{"compound": "CSi7", "space_group": "P-4m2", "method": "PET-OMat-S (machine-learned potential)", "shear modulus (Hill average) [GPa]": 65.18, "Young's modulus (Hill average) [GPa]": 160.9, "elastic constant C11 [GPa]": 187.6, "elastic constant C12 [GPa]": 45.60, "elastic constant C13 [GPa]": 67.00, "elastic constant C33 [GPa]": 175.3}
{"compound": "Ba3SrSn2O8", "space_group": "Amm2", "method": "rigid-ion Morse (force field)", "shear modulus (Hill average) [GPa]": 49.86, "Young's modulus (Hill average) [GPa]": 128.6, "Poisson's ratio (Hill average)": 0.289, "longitudinal speed of sound in a polycrystal [km/s]": 5.130, "transverse speed of sound in a polycrystal [km/s]": 2.793, "elastic Debye temperature [K]": 367.7}
{"compound": "Al4CuRu", "space_group": "P4/mmm", "method": "PET-OMat-S (machine-learned potential)", "shear modulus (Hill average) [GPa]": 50.64, "Young's modulus (Hill average) [GPa]": 130.7, "elastic constant C11 [GPa]": 191.1, "elastic constant C12 [GPa]": 32.65, "elastic constant C13 [GPa]": 63.27, "elastic constant C33 [GPa]": 255.4}
{"compound": "SnMg2GeO6", "space_group": "R3", "method": "SevenNet-l3i5 (machine-learned potential)", "shear modulus (Hill average) [GPa]": 78.96, "Young's modulus (Hill average) [GPa]": 201.5, "elastic constant C11 [GPa]": 295.9, "elastic constant C12 [GPa]": 122.6, "elastic constant C13 [GPa]": 74.15, "elastic constant C33 [GPa]": 235.9}
{"compound": "PtAl2 (platinum dialuminide)", "space_group": "P4/mmm", "method": "MACE-MPA-0 (machine-learned potential)", "shear modulus (Hill average) [GPa]": 41.00, "Young's modulus (Hill average) [GPa]": 111.4, "elastic constant C11 [GPa]": 232.9, "elastic constant C12 [GPa]": 46.09, "elastic constant C13 [GPa]": 99.13, "elastic constant C33 [GPa]": 228.5}
{"compound": "GeSiO4", "space_group": "P-421m", "method": "PBE", "shear modulus (Hill average) [GPa]": 156.7, "Young's modulus (Hill average) [GPa]": 384.4, "elastic constant C11 [GPa]": 317.7, "elastic constant C12 [GPa]": 149.9, "elastic constant C13 [GPa]": 165.9}
{"compound": "KLaTi2O6", "space_group": "Fm-3m", "system": "on the lattice of KLaHf2O6", "method": "MACE-MPA-0 (machine-learned potential)", "shear modulus (Hill average) [GPa]": 63.47, "Young's modulus (Hill average) [GPa]": 153.5, "elastic constant C11 [GPa]": 148.2, "elastic constant C12 [GPa]": 57.84, "elastic constant C44 [GPa]": 79.69, "Poisson's ratio (Hill average)": 0.209}
{"compound": "Pt (platinum)", "space_group": "Fm-3m", "method": "CHGNet 0.3.0 (machine-learned potential)", "shear modulus (Hill average) [GPa]": 27.35, "Young's modulus (Hill average) [GPa]": 79.01, "elastic constant C11 [GPa]": 256.3, "elastic constant C12 [GPa]": 226.6, "elastic constant C44 [GPa]": 41.16, "Poisson's ratio (Hill average)": 0.444, "observed": "shear modulus 64 GPa (fcc), Young's modulus 168 GPa (293 K), C11 348.7 GPa (single crystal, 300 K, inelastic X-ray scattering), C12 251 GPa (fcc), C44 76 GPa (fcc), Poisson's ratio 0.38 (293 K)"}